[DFT-r2SCAN] Ca₂In (Pnma): volume = 32.1 Å³/atom; vs measured: volume 32.53 Å³/atom (diffraction)
[r2SCAN+rVV10] KNaMg₂H₃F₃ (R3̄m): volume = 12.0 Å³/atom
[DFT-r2SCAN] Ca₃Tb₂Si₃O₁₂ (Ia3̄d): volume = 12.4 Å³/atom
[r2SCAN+rVV10] Li₄TiS₃Br₂ (Imm2): volume = 17.7 Å³/atom
[DFT-r2SCAN] NaAl₂TaN₄ (R3̄m): volume = 11.4 Å³/atom
[DFT-r2SCAN] CaHSeI (Ima2): volume = 30.2 Å³/atom
[r2SCAN+rVV10] FeNiP₄ (P2₁/c), spin-restricted: volume = 13.2 Å³/atom
[DFT-r2SCAN] Rb₂Br₃ClF₂ (P4/nmm): volume = 29.0 Å³/atom
[DFT-r2SCAN] LiIrIn₂ (Fm3̄m): volume = 17.0 Å³/atom; vs measured: volume 16.88 Å³/atom (diffraction)
[r2SCAN+rVV10] LaB₂C₂ (P4/mbm): volume = 11.6 Å³/atom; vs measured: volume 11.55 Å³/atom (diffraction)
[r2SCAN+rVV10] Na₃H₃Se₂S (P3m1): volume = 18.1 Å³/atom
[DFT-r2SCAN] Sr₂La₂Sb₃ (I2₁3): volume = 34.4 Å³/atom
[DFT-r2SCAN] Hg₂AuTaF₆ (P3̄1m): volume = 15.8 Å³/atom
[DFT-r2SCAN] CsBr₃ (R3̄m): volume = 38.2 Å³/atom
[DFT-HSE06] Li2Be(CN2)2 (Ccce): volume = 11.0 Å³/atom
[DFT-r2SCAN] Ba(ClO₂)₂ (Imm2): volume = 18.6 Å³/atom